Computed values

InGaAl2P4 in Cm, #8; HSE06@PBE; calculated band gap 2.26 eV
RuPdGe2 in Pmn21, #31, (100) plane strained biaxially by +1.5%; PET-OMat-S (machine-learned potential); volume 15.9 Å³/atom
PbNiBO4 in Ccc2, #37; DFT-r2SCAN; largest spin moment on one atom 1.820 μB
Ni3Ag3Sn2 in Pmm2, #25; DFT-PBEsol; density of states within about 0.2 eV of the Fermi level 0.620 states/eV per atom
Cu2CoAuP2 in Pmn21; DFT-PBE; density of states within about 0.4 eV of the Fermi level 0.523 states/eV per atom
Gd3CrSb5 in P63/mcm; PBE+U; lattice constant a 9.241 Å; lattice constant c 6.302 Å
WMo3S6Se2 in Cm, #8; GFN1-xTB (tight binding) (remark: doubtful: it relaxed to a cell whose proportions differ from the given one's by over 8%); mean electron effective mass 0.89 m_e
Li6NbAsO8 in P2, #3; DFT-PBEsol; mean electron effective mass 1.42 m_e
KCu3MnS4 in P-43m, #215, biaxially strained by +1.5% in the (001) plane, cell otherwise fixed; MACE-MPA-0 (machine-learned potential); energy relative to the unstrained cell 2.520 meV/atom; mean in-plane stress, positive in tension 1.229 GPa
MgTiO3 (magnesium titanate) in Cm, #8; r2SCAN+rVV10 (remark: doubtful: it includes the strain energy of another functional's geometry); formation energy -3.21 eV/atom; vs experimental value: MgTiO3 (R-3): formation enthalpy = -1572 kJ/mol, or -3.258 eV/atom (powder, 298 K, quoted from thermochemical tables)
4H-germanium carbide in P63mc, #186, (0001) plane strained biaxially by +2%; DFT-PBEsol; lowest optical phonon at the zone centre (negative if imaginary) 116.8 cm⁻¹
Li2ThN2 in P-3, #147, external pressure of 9 GPa; HSEsol; calculated smallest direct gap 3.338 eV
2H-tungsten diselenide, uniaxial ε_[1-100] = +2%, ε⊥ = 0; optB88-vdW (remark: doubtful); mean electron effective mass 0.51 m_e
CuNiSe2 in P3m1, #156, (0001) plane strained biaxially by +1%; DFT-PBEsol; calculated band gap 0.00 eV
Mo4SSe3Te4 in P3m1, #156, (0001) plane strained biaxially by +0.8%; PBE+D3(BJ); calculated band gap 0.00 eV
gamma-gallium selenide in R3m, #160; GW (G0W0@PBE); calculated smallest direct gap 1.707 eV; vs experimental value: band gap = 2.0 eV